DFT results

compound & symmetry & case & method & remark & result & measured \\
\hline
orthorhombic Ag$_{4}$Pd & Immm & - & r2SCAN meta-GGA & - & average volume per atom 16.7 Å³/atom & - \\
orthorhombic RbF & Cmcm & - & r2SCAN+rVV10 & - & average volume per atom 20.2 Å³/atom & RbF (Fm-3m): volume 22.43 Å³/atom (diffraction) \\
monoclinic Zn$_{6}$CuGaTi$_{4}$ & P2/m & 1/1 superlattice & r2SCAN meta-GGA & - & net spin moment 0.46 μB per atom & - \\
orthorhombic Ir$_{2}$Ti$_{2}$ZrHf & Imm2 & 1/1 superlattice & r2SCAN meta-GGA & - & average volume per atom 17.3 Å³/atom & - \\
tetragonal HgBeSiGeAs$_{4}$ & I-4 & 1/1 superlattice & HSE06 hybrid DFT & - & volumetric mass density 5.811 g cm⁻³; mean nearest-neighbour distance 2.357 Å; a-axis lattice constant 5.621 Å; c-axis length 11.04 Å; mean bond length at the Si site for 4-fold coordination 2.357 Å; mean bond length at the Ge site for 4-fold coordination 2.462 Å & - \\
hexagonal GaPdZr & P6$_{3}$/mmc & - & vdW-DF-cx & - & DOS within ~0.4 eV of E$_{F}$ 0.542 states/eV per atom & - \\
rhombohedral Hf$_{2}$MgC & R-3m & - & PET-MAD-S 1.6 (machine-learned potential) & - & bulk modulus K 89 GPa & - \\
orthorhombic Au$_{3}$Pd$_{3}$Mo$_{2}$ & Pmmn & 2/2 superlattice & PET-OMat-S (machine-learned potential) & - & bulk modulus K 183 GPa & - \\
orthorhombic NiCoHf$_{2}$ & Amm2 & - & PET-OMat-S (machine-learned potential) & - & G$_{Hill}$ 36.39 GPa; polycrystalline Young's modulus (Hill) 101.1 GPa; Poisson's ratio from the Hill-averaged bulk and shear moduli 0.389; aggregate compressional wave velocity V$_{P}$ 4.035 km/s; transverse sound velocity v$_{t}$ of the polycrystalline aggregate 1.719 km/s; Debye temperature Θ$_{D}$ from the average sound velocity 229.6 K & - \\
Sr2SiGeO6 & Pmma & 2 + 2 superlattice & DFT (PBEsol) & - & harmonic average of the effective mass of holes over crystal directions 1.061 m₀; G$_{Hill}$ 140.7 GPa; polycrystalline Young's modulus (Hill) 341.5 GPa; median of the energy distribution of optical transitions 10.14 eV; Poisson's ratio from the Hill-averaged bulk and shear moduli 0.214; aggregate compressional wave velocity V$_{P}$ 8.066 km/s & - \\
tetragonal AlWTa$_{2}$ & P4/mmm & - & DFT-LDA & doubtful: it includes the strain energy of another functional's geometry & ΔH$_{f}$ -0.09 eV atom⁻¹ & - \\
Pb2SeS & R-3m & 1 + 1 superlattice & SevenNet-0 (machine-learned potential) & - & average volume per atom 28.6 Å³/atom & - \\
BaGaSnH & P3m1 & - & r2SCAN meta-GGA & - & ΔH$_{f}$ -0.62 eV atom⁻¹ & - \\
tetragonal ScLuSe$_{4}$ & P4mm & 1/1 superlattice & DFT-LDA & - & theoretical bandgap energy 0.00 eV & - \\
Na2ZnFeF6 & C2/m & 1 + 1 superlattice & MACE-MPA-0 (machine-learned potential) & - & G$_{Hill}$ 19.84 GPa; polycrystalline Young's modulus (Hill) 52.93 GPa; highest zone-center phonon frequency of the computed cell 412.3 cm⁻¹; Poisson's ratio from the Hill-averaged bulk and shear moduli 0.334; aggregate compressional wave velocity V$_{P}$ 4.614 km/s; transverse sound velocity v$_{t}$ of the polycrystalline aggregate 2.305 km/s & - \\
Hf3Ti3Te4Se2 & R32 & 1 + 1 superlattice & PBEsol+DMFT & - & theoretical bandgap energy 0.00 eV & - \\
monoclinic Na$_{4}$SiGeO$_{6}$ & Cm & 2/2 superlattice & DFT (PBEsol) & - & average volume per atom 13.3 Å³/atom & - \\
trigonal AlNi$_{2}$Si$_{2}$ & P-3m1 & - & HSE06 hybrid DFT & - & theoretical bandgap energy 0.00 eV & - \\
tetragonal AlTiW$_{2}$Ta$_{4}$ & P4/mmm & 1/1 superlattice & MS-B86bl & - & average volume per atom 16.9 Å³/atom & - \\
Zn2Cd2SSeTe2 & C2, #5 & superlattice with a 1 + 1 repeat & r2SCAN meta-GGA & - & harmonic average of the effective mass of holes over crystal directions 0.295 m₀ & - \\
monoclinic Ir$_{4}$WV & P2/m & 1/1 superlattice & DFT (PBEsol) & - & ΔH$_{f}$ -0.32 eV atom⁻¹ & - \\
tetragonal InHfN$_{2}$ & P4/mmm & 3/3 superlattice & HSE06 hybrid DFT & - & DOS within ~0.4 eV of E$_{F}$ 0.151 states/eV per atom & - \\
cubic MgAuY$_{2}$ & Fm-3m & - & MS-PBEl & - & DOS within ~0.4 eV of E$_{F}$ 0.775 states/eV per atom & - \\
ZrSeHI & - & 2D sheet, parallel bilayer, Se-on-H stacking & HSE06+D3 & doubtful & EA 2.33 eV & - \\
tetragonal Ir$_{2}$Ru$_{4}$Zr$_{3}$Hf$_{3}$ & P4/mmm & 1/1 superlattice & SevenNet-0 (machine-learned potential) & - & average volume per atom 17.6 Å³/atom & - \\
HgSnSe$_{2}$ & - & 2D sheet, parallel-stacked bilayer, Se on top of Se & PBEsol+D3 & doubtful: the gap is so narrow that the bands may be crossed or inverted & theoretical minimum direct band gap 0.139 eV & - \\
CoNi & P4/nmm & 4 + 4 superlattice & TM & - & net spin moment 1.17 μB per atom & Co0.5Ni0.5 (alloy, fcc, Fm-3m): saturation moment per atom 1.173 μB (298 K) \\
monoclinic Ga$_{2}$Y & C2/m & - & v2-sregTM & - & DOS within ~0.4 eV of E$_{F}$ 0.457 states/eV per atom & - \\
SnNi$_{2}$Te$_{2}$ & - & 2D sheet, bilayer, one layer rotated by 180°, Te directly above Sn & r2SCAN+rVV10 & - & work function Φ 5.06 eV & - \\
Co2CuAl3 & Cmmm & - & r2SCAN meta-GGA & - & DOS within ~0.4 eV of E$_{F}$ 0.501 states/eV per atom & - \\
LiNbO3-type TaLiO$_{3}$ & - & - & G0W0+BSE & - & ground-state direct-exciton binding energy 0.572 eV; RI at 589 nm (incl. excitons) 2.294 & refractive index 2.18 \\
hexagonal NiLa & P6$_{3}$/mmc & - & DFT (PBEsol) & doubtful & DOS within ~0.4 eV of E$_{F}$ 0.966 states/eV per atom & - \\